First-principles data

| compound | space group | case | functional | volume [Å³ per atom] | experiment |
|---|---|---|---|---|---|
| Mg3Pt2Au | P4/mmm | - | DFT-HSE06 | 16.2 | - |
| Au2Cu2SnBi | I4mm | - | MS1 | 18.6 | - |
| Ti2Ge | I4/mcm | - | DFT-r2SCAN | 16.1 | - |
| AuBr3 (gold(III) bromide) | P-1 | P = 4.5 GPa | vdW-DF3-opt1 | 24.8 | AuBr3 (P21/c) at ambient pressure: volume = 30.66 Å³/atom (diffraction) |
| LaIr3Zn2 | P6/mmm | - | DFT-r2SCAN | 17.4 | - |
| ZnPbP2 | I-42d | - | DFT-HSE06 | 23.9 | - |
| ZnS (zinc sulfide) | P3m1 | (10-10)-plane biaxial strain: -1.5% | Stillinger-Weber (force field) | 19.5 | unstrained ZnS (8-layer polytype, P63mc): volume = 19.71 Å³/atom (diffraction) |
| Y2Pt3Cu | R-3m | - | DFT-r2SCAN | 18.0 | - |
| ilmenite-type ZnGeO3 | R-3 | - | r2SCAN+rVV10 | 9.8 | - |
| AgZnAlTe3 | Cm | - | PBEsol+U | 29.2 | - |
| Cu2HgBrCl2I | P1 | (001)-plane biaxial strain: +0.8% | DFT-r2SCAN | 27.6 | - |
| CsHPo | Amm2 | - | DFT-r2SCAN | 37.6 | - |
| Hf3Co2Cu | P4/mmm | - | DFT-HSE06 | 15.9 | - |
| Mg3Zn2S5 | R-3m | - | DFT-HSE06 | 17.1 | - |
| SnCd4Se5 | I-4 | (001)-plane biaxial strain: +1% | DFT-PBEsol | 29.9 | - |
| Na2WO4 (sodium tungstate) | I-42m | - | DFT-r2SCAN | 18.8 | Na2WO4 (Fd-3m): volume = 13.59 Å³/atom (298 K, diffraction) |